With DFT (PBEsol), we obtain for AlBAs₂ in P4̄m2 a cell volume per atom of 18.0 A^3/atom.

Calculations on Sc₃InN₄ in Pm3̄m with MACE-MPA-0 (machine-learned potential) yield a cell volume per atom of 11.8 A^3/atom.

With DFT (r2SCAN), we obtain for Y2Cu2GeSn in P3m1 a cell volume per atom of 20.2 A^3/atom.

With mBEEF, we obtain for tungsten diboride in R3̄m a cell volume per atom of 9.0 A^3/atom. Experiment gives WB2 (P6/mmm) a volume of 8.03 Å³/atom (diffraction).